PBEsol+D3(BJ) run on Li3PSe4 in I-42m (remark: doubtful: it relaxed to a cell whose proportions differ from the given one's by over 8%) finished: volume per atom = 21.4 Å^3/atom
DFT-PBEsol run on Pd2CuSn4 in C2/m finished: volume per atom = 20.4 Å^3/atom
DFT-PBEsol run on Cs4ClF3 in Pm-3m finished: volume per atom = 31.1 Å^3/atom
DFT (r2SCAN) run on Ir4Rh4Zn4Al3In in P-42m finished: volume per atom = 13.8 Å^3/atom
DFT (r2SCAN) run on Pd3Au3Cu2 in Immm finished: volume per atom = 15.0 Å^3/atom
DFT (r2SCAN) run on scheelite-type potassium pertechnetate finished: volume per atom = 16.7 Å^3/atom; vs experimental value: volume 16.99 Å³/atom (diffraction)
r2SCAN+D3(BJ) run on TaTe2 in R3m finished: volume per atom = 27.1 Å^3/atom; vs experimental value: TaTe2 (C2/m): volume 26.32 Å³/atom (diffraction)
DFT (r2SCAN) run on MgHgZn2S4 in Cm finished: volume per atom = 21.8 Å^3/atom
DFT (r2SCAN) run on Cu4C4N4SeS3 in R3m finished: volume per atom = 17.6 Å^3/atom
EAM (force field) run on Ta2WMo5 in Fmmm finished: volume per atom = 16.2 Å^3/atom
hybrid DFT (HSE06) run on Hf2ZrNiPd3As4 in Cm finished: volume per atom = 19.2 Å^3/atom
hybrid DFT (HSE06) run on wurtz-stannite AgCd2GaSe4 in Pmn21 finished: volume per atom = 27.1 Å^3/atom
DFT (r2SCAN) run on SrMgIn3 in F222 finished: volume per atom = 27.9 Å^3/atom
hybrid DFT (HSE06) run on W in Im-3m finished: volume per atom = 15.8 Å^3/atom; vs experimental value: volume 15.85 Å³/atom (diffraction)
DFT-PBEsol run on zinc aluminate spinel finished: volume per atom = 9.5 Å^3/atom; vs experimental value: volume 9.46 Å³/atom (diffraction)
PET-OMat-S (machine-learned potential) run on MgSc6Sn in P-6m2 finished: volume per atom = 23.4 Å^3/atom